DFT results

| compound | symmetry | method | V/N [A^3/atom] | lab value |
|---|---|---|---|---|
| K3Ni2SbO6 | P6_322 | r2SCAN+U | 12.8 | - |
| lithium antimonate | R3c | r²SCAN | 10.2 | LiSbO3 (Pnna): volume 10.78 Å³/atom (diffraction) |
| TaTc | Pm-3m | r²SCAN | 15.9 | volume 15.96 Å³/atom (diffraction) |
| CaNiO2 | R-3m | r2SCAN+U | 11.1 | - |
| ScTaO4 | I-4m2 | r²SCAN | 13.2 | - |
| Ca2Pd3Zn | R-3m | r²SCAN | 18.6 | - |
| AsP7 | P1 | HSE | 19.8 | - |
| MgPd3O6 | Cmmm | r2SCAN+rVV10 | 10.9 | - |